Computed values

| Formula | Space group | System | measured | Functional | Remark | Result |
|---|---|---|---|---|---|---|
| B1 yttrium monosulfide | - | - | volume 20.65 Å³/atom (diffraction) | MACE-MPA-0 (machine-learned potential) | - | average volume per atom 21 Å3/atom |
| InBP2 | P-4m2, tetragonal | - | - | rSCAN | - | CBM effective mass 0.30 m_e |
| rock salt lead(II) selenide | Fm-3m, cubic | - | formation enthalpy -102.9 kJ/mol (298 K) | MS2 | - | ΔEf -0.5 eV atom⁻¹ |
| cubic BZO | Pm-3m, cubic | initial space group: Pm-3m | shear modulus 97.2 GPa (polycrystal, 96% dense, 298 K), Young's modulus 240.5 GPa (polycrystal, 96% dense, 298 K) | GGA-PBE | - | arithmetic mean of the Voigt and Reuss shear moduli 91.41 GPa; VRH-averaged elastic modulus E 227.6 GPa; second-order elastic constant C11 288.4 GPa; second-order elastic constant C12 78.87 GPa; second-order elastic constant C44 83.44 GPa |
| SnO2 | C2/c | - | SnO2 (P42/mnm): volume 11.91 Å³/atom (diffraction) | GGA-PBEsol | - | average volume per atom 16 Å3/atom |
| lanthanum hexaboride | Pm-3m, cubic | - | bulk modulus 173 GPa (CaB6 type) | r²SCAN | - | B0 180 GPa |
| rhombohedral barium titanium oxide | R3m, rhombohedral | +3% axial strain along [0001] at fixed cross-section | unstrained BaTiO3 (tetragonal, P4mm): smallest direct gap 3.05 eV (single crystal, 298 K, from k^2 extrapolation, optical absorption edge) | TPSS | - | theoretical minimum direct band gap 2.997 eV |
| VMoN2 | P-3m1, trigonal | - | - | CHGNet 0.3.0 (machine-learned potential) | without LO-TO splitting | highest optical phonon frequency at Γ 488 1/cm |
| CdCO | I212121, orthorhombic | (001)-plane biaxial strain: +1% | - | GGA-PBEsol | - | average volume per atom 17 Å3/atom |
| CoPt3Ni2 | C2/m, monoclinic | - | - | EAM (force field) | - | frequency of the lowest Γ-point optical mode (negative values denote imaginary frequencies) 83.98 1/cm |
| cesium lithium chromate | F-43m, cubic | - | - | PBE+U | - | theoretical energy band gap 3.0 eV |
| Al2SbAs | R3m, rhombohedral | (0001)-plane biaxial strain: -2.4% | - | GGA-PBE | - | out-of-plane strain ε⊥ for the (0001) orientation 1.238 % |